According to GGA-PBEsol, Hf3ZrO8 (space group I-42m, No. 121) (+2.4% biaxial strain in the (100) plane) has a computed band-gap energy of 4.19 eV.

At the GGA-PBE level, ScGaN2 (space group C2/m, No. 12) shows a ΔH_f of -0.92 eV atom⁻¹.

According to PBE+SOC, AlRh2 (space group I4/mmm, No. 139) has a computed band-gap energy of 0.00 eV.

At the GGA-PBEsol level, SnGeSi8C10 (space group R3m, No. 160) shows a CBM effective mass of 0.44 m0.

At the SevenNet-l3i5 (machine-learned potential) level, BaSrAs (space group I4/mmm, No. 139) shows a shear modulus (VRH average) of 11.42 GPa, a Hill-averaged Young's modulus of 29.37 GPa, a C11 of 36.57 GPa, a C12 of 6.32 GPa, a C13 of 16.42 GPa and a C33 of 71.58 GPa.

At the DFT-LDA level, fcc Au shows a C44 of 39.35 GPa. Experiment gives Au (Fm-3m) a C44 of 42 GPa (fcc, 298 K).

According to GGA-PBEsol, Na2FeO3 (space group Cmc21) has a magnetic moment of 0.00 μB/atom.

At the GGA-PBEsol level, Tl3AsS3 (space group R3m, No. 160) shows a reciprocal of the direction-averaged inverse hole effective mass of 0.369 m0.

According to GGA-PBE, HfNi2Si2 (space group I4/mmm, No. 139) (at 3 GPa) has a cell length a of 3.729 Å, a c-axis lattice parameter of 9.651 Å, a D_calc of 8.713 g/cm3 and an avg. NN distance r_NN of 2.379 Å.

At the GGA-PBEsol level, MgCePd (space group P-62m, No. 189) shows a magnetic moment of 0.25 μB/atom.

At the GGA-PBEsol level, LiGaO2 (space group Pna21) shows a mean atomic volume of 10.8 Å³ per atom. Experimentally, it has a volume of 10.75 Å³/atom (diffraction).

At the HSE06@PBE level, NaSbSeTe (space group R3m, No. 160) shows a computed band-gap energy of 1.27 eV.

At the optB88-vdW level, Ag2ZnSnS4 (space group I-42m) (-0.75% biaxial strain in the (110) plane) shows a mean atomic volume of 23.7 Å³ per atom.

At the optB88-vdW level, WTi3Si4 (space group Pmm2, No. 25) (-4.5% uniaxial strain along [001]) shows a computed band-gap energy of 0.00 eV.

According to DFT-LDA, CuCoPtNi (space group Pmmm, No. 47) (+1.5% biaxial strain in the (100) plane) has a mean atomic volume of 11.7 Å³ per atom.

According to HSE06@PBE, SnSi5C6 (space group P3m1, No. 156) has a computed band-gap energy of 1.74 eV.